We ran PBE on Ba3Ti2SnO9 (Pmm2) (+0.8% uniaxial strain along [100]) and found that its longest center-to-vertex distance in the Sn coordination polyhedron is 2.117 Å and its ⟨ε_⊥⟩ is -0.244 %. We ran PBE+U on HgMn2O4 (Fddd) and found that its net magnetization is 0.0 μB per atom. We ran PBEsol on Pb3HfTi2S9 (Cmmm) and found that its mean atomic volume is 22 Å³/atom. We ran PBEsol on SnSi5C6 (P3m1) ([0001] axis strained uniaxially by -4.5%) and found that its a is 3.179 Å, its c-axis lattice parameter is 14.87 Å, its crystal density is 4.227 g/cc, its average nearest-neighbour interatomic distance is 1.854 Å, its d_min(Si–first shell) is 1.798 Å and its longest center-to-vertex distance in the Si coordination polyhedron is 1.919 Å. We ran HSE03 on dichromium pentafluoride (Cr2F5) (C2/c) (FM state) and found that its net magnetization is 1.0 μB per atom. When Ag2TiWS6 (R3) is calculated with PBE, the mean atomic volume is 20 Å³/atom. When diamond-cubic Ge (Fd-3m) is calculated with CHGNet 0.3.0 (machine-learned potential), the mean atomic volume is 24 Å³/atom. In experiments on it, the volume is 22.64 Å³/atom (298 K, diffraction). When Cd2Zn2S3Se (P3m1) is calculated with r2SCAN+D3(BJ) (remark: doubtful: it includes the strain energy of another functional's geometry), the formation enthalpy is -0.9 eV per atom. We ran r2SCAN on WMoO6 (P21) (-2% biaxial strain in the (001) plane) (remark: doubtful) and found that its CBM effective mass is 0.45 m_0. We ran HSE06@PBE on CsRbPtI6 (F-43m) (-1.6% biaxial strain in the (111) plane) and found that its calculated bandgap energy is 1.1 eV. We ran HSE06@PBE on Na2TaNbO6 (R-3) and found that its calculated minimum direct band gap is 4.244 eV. When a two-dimensional crystal of vanadium(IV) selenide (VSe2) (at the lattice parameters of VS2) is calculated with WC, the calculated bandgap energy is 0.0 eV. When KFeAs3O9 (R3) is calculated with PBE+U, the formation enthalpy is -1.8 eV per atom. We ran r2SCAN on a sheet of CdBrI (+1.6% biaxial strain in its plane) (remark: doubtful) and found that its electron affinity is 3.9 eV. When Ba3Zr2SnO9 (P4/mmm) (at a pressure of 3 GPa) is calculated with r2SCAN, the mean atomic volume is 14 Å³/atom. We ran r2SCAN on Ag2Te (Cmce) and found that its crystal density is 7.959 g/cc, its average nearest-neighbour interatomic distance is 2.890 Å, its a is 5.055 Å, its b-axis length is 7.484 Å, its c-axis lattice parameter is 7.574 Å and its d_min(Ag–any atom) is 2.890 Å. Experimentally, Ag2Te (hessite, III, monoclinic, P21/c) has a density of 8.405 g/cm³ (298 K, X-ray density).